SiP2 (space group Pmc21) by a learned potential, at 300 K with vibrations, on a structure that the potential relaxed and DFT didn't -> volume at 300 K with vibrations by a learned potential 20.91 Å³ per atom [measured: SiP2 (Pa-3): volume 15.36 Å³/atom (diffraction)]
Pb8NaCs3O18 (space group R-3m, No. 166) by a learned potential, at 300 K with vibrations, on a structure that the potential relaxed and DFT didn't -> volume at 300 K with vibrations by a learned potential 20.55 Å³ per atom
Ni2LiH3 (space group C2/c, No. 15) by a learned potential, at 300 K with vibrations, on a structure that the potential relaxed and DFT didn't -> volume at 300 K with vibrations by a learned potential 6.72 Å³ per atom
Mn16O31 (space group Fmm2, No. 42) by a learned potential, at 300 K with vibrations, on a structure that the potential relaxed and DFT didn't -> volume at 300 K with vibrations by a learned potential 9.55 Å³ per atom